rMS-RPBEl run on tetragonal Cs2AuCdI [P4/nmm], at 8 gigapascals finished: V/N = 32.1 Å³/atom
optB88-vdW run on PbCdSn2Te2Se2 [Pmmm] (remark: doubtful: the cell and its end members may not have kept one structure) finished: ΔH_mix relative to PbCdSn2Se4 (Pmmm) and PbCdSn2Te4 (Pmmm) = 40.17 meV atom⁻¹
LAK run on V3Co [Pm-3n] (remark: doubtful: the average over energy may be far from the value at the Fermi level itself, and can even change the other way) finished: near-Fermi-level density of states (DOS, window half-width ≈ 0.2 eV) = 0.654 states/eV per atom
AFQMC run on rhombohedral MgGeN2 [R3m] finished: cohesive energy E_c = 4.331 eV per atom
MACE-MPA-0 (machine-learned potential) run on CoNi5 [P4/mmm] finished: ΔH_f = 0.00 eV per atom
r²SCAN run on tetragonal MgCd2S2Se [I-4m2], (001) biaxial strain, ε = +1.6% finished: (001) out-of-plane strain = -2.503 %
MS-B86bl run on NiRh3Al8 [Pm-3m] finished: near-Fermi-level density of states (DOS, window half-width ≈ 0.4 eV) = 0.449 states/eV per atom
rVV10 run on monoclinic Sc4O4I3Br [Cm] finished: bulk modulus = 38 GPa
r²SCAN run on Ba3Ta2O8 [R-3m] finished: minimum optical phonon frequency ω_min at the Γ point (imaginary modes negative) = -49.09 cm⁻¹
r2SCAN+D3(BJ) run on tetragonal SrCuO2, uniaxial strain ε = +0.75% along [100] finished: computed energy band gap = 0.00 eV; vs experiment: unstrained SrCuO2 (phase not stated): optical gap 1.8 eV
r2SCAN+D4 run on hexagonal CsCaCO3F [P-6m2] finished: V/N = 16.0 Å³/atom; vs experiment: CsCaCO3F (P-62m): volume 16.19 Å³/atom (293 K, diffraction)
optPBE-vdW run on tetragonal Ca2MgNAs [P4/mmm] finished: V/N = 19.5 Å³/atom
Stillinger-Weber (force field) run on HgZn5S3Se3 [P3m1] finished: elastic stiffness constant C44 = 27.59 GPa, ν_VRH = 0.328, polycrystalline longitudinal elastic wave velocity v_l = 4.630 km/s, transverse acoustic velocity v_T in polycrystalline form = 2.343 km/s, Debye temperature derived from elastic moduli = 278.3 K
r²SCAN run on hexagonal K2ZrH6 [P-62m] finished: ΔH_f = -0.43 eV per atom
optB86b-vdW run on trigonal Li2NaTa3O9 [P-3m1] finished: hole eff. mass (directional harmonic avg.) = 1.714 m_e
HSE06 run on tetragonal Ti2TaSi2 [P4/mbm] finished: elastic stiffness constant C33 = 224.4 GPa, elastic stiffness constant C44 = 135.7 GPa, ν_VRH = 0.229, polycrystalline longitudinal elastic wave velocity v_l = 6.821 km/s, transverse acoustic velocity v_T in polycrystalline form = 4.042 km/s, Debye temperature derived from elastic moduli = 539.5 K